First-principles data

| compound | space group | system | functional | remark | result | experiment |
|---|---|---|---|---|---|---|
| NbN | #189 | neutral Nᵢ defect, 36-site supercell | HSE06 | - | D(E) averaged from about 0.4 eV below to about 0.4 eV above E_F 0.075 states/eV per atom | - |
| TaRhGe | #62 | (010) face, 5.7 Å slab | PBEsol | - | specific surface energy 2.65 J/m2 | - |
| ordered HfS₁.₅Te₀.₅ | - | two-dimensional crystal | GAM | doubtful | ionisation energy 5.08 eV | - |
| HfZrN | #156 | C_N defect, on 1 of 9 sublattice sites | r²SCAN | - | unit-cell parameter a 3.261 Å; length of lattice vector c 5.232 Å; average nearest-neighbor distance at the 6-coordinate dopant site 2.289 Å; relative change in mean atomic volume 0.602 % | - |
| CdSnO₃ | #11 | (010) face, 9.8 Å slab | LDA | - | computed direct gap E_g,dir 0.797 eV | bulk CdSnO3 (Pnma): band gap 3.0 eV (powder) |
| NbCrP | #189 | (10-10) face, 22.1 Å slab | PBEsol | - | workfunction 4.09 eV | - |
| BiSb₂GaTe₆ | #8 | - | PBEsol+D3(BJ) | - | computed direct gap E_g,dir 0.387 eV | - |
| half-Heusler ZrIrAs | #216 | Fe_Ir defect, on 1 of 8 sublattice sites | PBEsol | doubtful: the moment doesn't fit the electron count, so bands are partly filled on this k-mesh | total magnetization of the cell 0.624 Bohr magnetons; maximum spin magnetic moment on a single atom 0.439 Bohr magnetons | - |
| MnAlSi | #129 | - | PBEsol | - | unit-cell parameter a 3.789 Å; length of lattice vector c 5.707 Å; crystal density 4.460 g/cm3; average nearest-neighbor distance ⟨d_NN⟩ 2.428 Å; average distance from Si to its 9 nearest neighbors 2.539 Å | - |
| MgCd₂SSe₂ | #156 | Bi_Se defect (next to 3 Cd and 3 Mg), on 1 of 18 sublattice sites | LDA | doubtful: the moment doesn't fit the electron count, so bands are partly filled on this k-mesh | total magnetization of the cell 0.518 Bohr magnetons; maximum spin magnetic moment on a single atom 0.161 Bohr magnetons | - |
| wurtzite BP | P63mc | Pd substituting for B, 1 in 36 | PBEsol+DMFT | - | largest screened d-shell local moment in the paramagnetic phase 0.025 Bohr magnetons; largest instantaneous d-shell magnetic moment 0.715 Bohr magnetons | - |
| V₅MnFe₄ | #123 | (101) face, 11.1 Å slab | PBEsol | - | D(E) averaged from about 0.2 eV below to about 0.2 eV above E_F 1.179 states/eV per atom; near-E_F spin polarization 36.85 % | - |
| NpB₂C | #166 | neutral B_C defect, 24-atom supercell, referenced to the pure elements | PET-OMat-S (machine-learned potential) | - | formation enthalpy 0.93 eV | - |
| ZrFe₂Si | #225 | neutral V_Zr defect, 32-atom supercell, referenced to the pure elements | AM05 | doubtful: it includes the strain energy of another functional's geometry | formation enthalpy 5.47 eV | - |
| ordered CoGa₀.₇₅Al₀.₂₅ | #123 | (110) face, 4.0 Å slab | PBEsol+SOC | - | D(E) averaged from about 0.2 eV below to about 0.2 eV above E_F 1.532 states/eV per atom; maximum spin magnetic moment on a single atom 0.798 Bohr magnetons; maximum magnitude of the site-projected orbital moment 0.108 Bohr magnetons | - |
| Pd₅Sn | - | (110) slab, thickness ≈ 9 Å, indexed as {111} in the underlying cubic cell, Ni substituted for the outermost Pd | PBEsol | - | D(E) averaged from about 0.2 eV below to about 0.2 eV above E_F 1.361 states/eV per atom; near-E_F spin polarization -58.76 %; maximum spin magnetic moment on a single atom 0.703 Bohr magnetons | - |